{"formula": "alpha-KAlH4", "xc": "r2SCAN+rVV10", "average volume per atom [Å³/atom]": 15, "measured": "volume 16.02 Å³/atom (diffraction)"}
{"formula": "CoTe", "sg": "P63/mmc", "xc": "r²SCAN", "ρ [g/cm^3]": 8.30, "formation energy ΔEcp relative to the most competing phases [meV atom⁻¹]": 86, "cohesive energy (E_coh) [eV/atom]": 3.54, "DOS at EF [per eV per atom]": 0.31, "measured": "density 8.77 g/cm³ (B8)"}
{"formula": "LuCuAl4", "sg": "I4/mmm", "case": "(118) surface", "xc": "r²SCAN", "vacuum work function [eV]": 4.0}
{"formula": "MgZnAs2", "sg": "Pca21", "xc": "HSE06", "calculated smallest direct gap [eV]": 1.07}
{"formula": "Ti5ReOs4", "sg": "R-3m", "xc": "GGA-PBEsol", "intrinsic (phonon-limited) resistivity along the easy transport direction at room temperature [μΩ cm]": 4.81, "resistivity anisotropy ρ_max/ρ_min": 1.07, "phonon-limited electrical resistivity at 77 K from the Ziman formula [μΩ cm]": 0.58, "temperature coefficient of the phonon-limited resistivity at room temperature [% per K]": 0.384, "Drude relaxation time at room temperature [fs]": 35.1, "unscreened plasma energy ħω_p calculated with the PBEsol functional [eV]": 5.32}
{"formula": "NaLaMn2As2O", "sg": "P4/nmm", "xc": "HSE06", "calculated Eg [eV]": 1.6}
{"formula": "SrZr2N3", "sg": "P-3m1", "xc": "r2SCAN+rVV10, from the optical spectrum", "Drude plasma energy ħω_p [eV]": 4.40}
{"formula": "V11SiO24", "sg": "P-1", "xc": "r2SCAN+U", "shear modulus [GPa]": 128, "Young's modulus E [GPa]": 323}
{"formula": "Hg8S", "sg": "P-62m", "xc": "r2SCAN+rVV10", "ρ [g/cm^3]": 12.37, "cohesive energy (E_coh) [eV/atom]": 0.95, "DOS at EF [per eV per atom]": 0.301}
{"formula": "InGeSe", "sg": "R-3m", "xc": "HSE06+D3", "calculated Eg [eV]": 0.8}
{"formula": "TaMoCN", "sg": "P3m1", "case": "(01-11) surface", "xc": "r²SCAN", "surface energy per unit area [J/m²]": 3.2}
{"formula": "Be2SiO4", "sg": "I-42d", "case": "temperature: 300", "xc": "r²SCAN", "r2SCAN Boltzmann-transport lattice thermal conductivity κl along the best-conducting direction at room temperature [W m-1 K-1]": 86.24, "lattice contribution to the thermal conductivity at room temperature (directional average, single isotope per element, r2SCAN + BTE) [W m-1 K-1]": 86.79, "four-phonon contribution to the total scattering rate of heat-carrying phonons at room temperature (BTE, r2SCAN) [%]": 2.0, "phonon MFP at 50% of cumulative κL at room temperature from the Boltzmann transport equation with r2SCAN [nm]": 124.5, "r2SCAN-BTE κl ∥ a at room temperature [W m-1 K-1]": 86.24, "r2SCAN lattice thermal conductivity κL in the b direction at room temperature from the phonon Boltzmann equation [W m-1 K-1]": 86.24}
{"formula": "Cs6Cr7Te10", "sg": "Amm2", "xc": "r²SCAN", "total magnetic moment per atom [μ_B/atom]": 0.2}
{"formula": "CrHfAsO6", "sg": "P-31c", "xc": "r2SCAN+U", "total magnetic moment per atom [μ_B/atom]": 0.0}
{"formula": "Ba2Gd2Cu2Ti2O11", "sg": "Pmc21", "xc": "r2SCAN+U", "average volume per atom [Å³/atom]": 13}
{"formula": "Al5RhTe3O18", "sg": "Cmm2", "case": "temperature: 300", "xc": "r²SCAN", "lattice contribution to the thermal conductivity at room temperature (directional average, single isotope per element, r2SCAN + BTE) [W m-1 K-1]": 24.10, "four-phonon contribution to the total scattering rate of heat-carrying phonons at room temperature (BTE, r2SCAN) [%]": 1.9, "phonon MFP at 50% of cumulative κL at room temperature from the Boltzmann transport equation with r2SCAN [nm]": 106.5}